DFT results

AgCNS [C2/c] by optB86b-vdW (remark: doubtful: it relaxed to a cell whose proportions differ from the given one's by over 8%) → volume 17.3 Å³/atom; vs experiment: volume = 18.00 Å³/atom (293 K, diffraction)
Rh3PtAl4 [Pmmm] by DFT-r2SCAN → volume 13.5 Å³/atom
ordered Rb0.5K0.5AuSe0.5S0.5 [Amm2] by PBE0 → volume 31.7 Å³/atom
AgCuGa2S2Te2 [C2] by DFT-r2SCAN → volume 24.2 Å³/atom
Na2CaHfTe4 [P2/m], -2.4% biaxial strain in the (001) plane by DFT-PBEsol → volume 28.8 Å³/atom
TiRuNiAl [P4mm] by DFT (LDA) → volume 12.8 Å³/atom
Al4BAs3P2 [R3m] by DFT-PBEsol → volume 20.1 Å³/atom
CuInSTe [I212121] by DFT-r2SCAN → volume 25.5 Å³/atom